DFT results

PBEsol predicts that CdPb2SnTe3S (space group Pm) has a volume of 29.5 Å^3/atom.
r2SCAN+SOC gives RbCeS2 (space group R-3m) a calculated energy gap of 0.53 eV.
PBEsol gives BaScSnF (space group P4/nmm) (remark: doubtful) a harmonic mean of the directional hole effective masses of 0.730 m0.
PET-MAD-S 1.6 (machine-learned potential) gives MgIn2HfO6 (space group R-3) (-0.5% uniaxial deformation along [1-100]) a volume of 12.4 Å^3/atom.
HSE06 gives Sr3NiN3 (space group Cmcm) a magnetization M of 0.00 μ_B/atom.
MACE-MPA-0 (machine-learned potential) predicts that BaNiCu2 (space group R3m) ((0001) biaxial strain, ε = +2%) has an energy relative to the unstrained structure of 8.257 meV/atom and a mean in-plane stress (negative in compression) of 2.937 GPa.
MACE-MPA-0 (machine-learned potential) predicts that Ni2CuAl4 (space group R-3m) has an elastic constant C44 of 33.97 GPa, an isotropic Poisson ratio (VRH) of 0.366, a polycrystalline longitudinal elastic wave velocity v_l of 5.268 km/s, a transverse sound velocity v_t of the polycrystalline aggregate of 2.420 km/s and a Debye temperature (elastic) of 327.0 K.
SCAN gives Ta2CrZn (space group P4/mmm) an average DOS within approximately ±0.2 eV of the Fermi level of 0.338 states/eV per atom and an avg. Fermi velocity v_F of 3.534 10⁵ m/s.
MACE-MPA-0 (machine-learned potential) predicts that RbNa2Bi (space group Fm-3m) has a polycrystalline longitudinal elastic wave velocity v_l of 2.365 km/s, a transverse sound velocity v_t of the polycrystalline aggregate of 1.347 km/s and a Debye temperature (elastic) of 138.4 K.
PBEsol gives SC16 GaAs (space group Pa-3) a volume of 20.8 Å^3/atom. Experiment gives GaAs (F-43m) a volume of 22.59 Å³/atom (diffraction).
PET-OMat-S (machine-learned potential) predicts that AgAuNiIn (space group P3m1) has a bulk modulus of 92 GPa.
PBEsol gives Pb4Cd2Te5Se (space group C2/m) ((001) biaxial strain, ε = -2%) a volume of 30.0 Å^3/atom.